Computed values

Q: What does PBE give for TiBiRu₂O₆ (R3, no. 146)?
A: The ΔE_f is -1.35 eV/atom.

Q: What does PBE give for InGaO₃ (R-3, no. 148) (uniaxial strain ∥ [11-20]: -4.5%, transverse dimensions constant)?
A: The strain energy per atom is 23.80 meV atom⁻¹ and the uniaxial tensile stress (negative in compression) is -14.53 GPa.

Task: estimate the LDA result for CaVAsO₆ (Cm, no. 8) ((001) in-plane biaxial strain of -1%) (remark: doubtful).
Answer: harmonic mean of the directional hole effective masses 5.756 m_e

Q: What does PBE give for Al5C3N (P63/mmc)?
A: The mean atomic volume is 11.3 Å3/atom.
In the lab, Al5C3N (P63mc) shows a volume of 11.22 Å³/atom (diffraction).

Q: What does revPBE give for AuAg (P-6m2)?
A: The mean atomic volume is 18.6 Å3/atom.

Q: What does EAM (force field) give for η2-AlCu (C2/m) (+2% biaxial strain in the (001) plane)?
A: The mean atomic volume is 13.6 Å3/atom.
As measured, unstrained AlCu (C2/m) has a volume of 14.03 Å³/atom (diffraction).

Task: estimate the PBE+D3(BJ) result for 1T-niobium(IV) selenide (P-3m1, no. 164) (-3% biaxial strain parallel to (0001), zero out-of-plane strain).
Answer: D(E) averaged from about 0.2 eV below to about 0.2 eV above E_F 0.510 states/eV per atom, avg. Fermi velocity v_F 5.682 10⁵ m/s, strain energy per atom 22.82 meV atom⁻¹ and mean in-plane normal stress in the tension-positive convention -6.403 GPa

Task: estimate the PET-OMat-S (machine-learned potential) result for ordered Zr₀.₂Ti₀.₈N (R-3m, no. 166) (+1% strain applied along the [0001] axis).
Answer: mean atomic volume 10.2 Å3/atom

Q: What does PBEsol give for ZrW3Si4 (Pmm2)?
A: The a-axis length is 3.093 angstrom, the b lattice parameter is 7.660 angstrom, the lattice parameter c is 5.176 angstrom, the mass per unit volume is 10.23 g/cm³, the mean distance to the closest neighbouring atom is 2.547 angstrom and the minimum distance from W to its nearest neighbors is 2.489 angstrom.

Q: What does rev-vdW-DF2 give for WMoSe2Te2 (P-6m2) (-1.2% biaxial strain in the (0001) plane) (remark: without LO-TO splitting)?
A: The highest phonon wavenumber at q = 0 (without LO–TO splitting) is 334 cm⁻¹.

Q: What does PBEsol give for PbY₂Ta₂O₉ (I4/mmm, no. 139) (at p = 4 GPa)?
A: The calculated lowest direct bandgap is 2.318 eV.

Q: What does PBE give for IrCoAl₂ (Fm-3m, no. 225)?
A: The mean atomic volume is 12.8 Å3/atom.

Task: estimate the LDA result for ordered HfSSe₀.₅Te₀.₅ (P3m1, no. 156).
Answer: mean atomic volume 23.1 Å3/atom

Task: estimate the MACE-MPA-0 (machine-learned potential) result for Zr₄Ti₃N₇ (C2/m, no. 12) ((001) in-plane biaxial strain of +2%).
Answer: mean atomic volume 11.4 Å3/atom

Q: What does rev-vdW-DF2 give for alpha-molybdic anhydride (Pnma, no. 62) (uniaxial strain ∥ [100]: +2%, transverse dimensions constant)?
A: The calculated energy band gap is 1.74 eV.
Experimentally, unstrained MoO3 (Pnma) has an optical gap of 3.05 eV (direct edge, optical spectra).

Q: What does AM05 give for wurtzite gallium(III) antimonide (P6₃mc, no. 186)?
A: The mean atomic volume is 29.2 Å3/atom.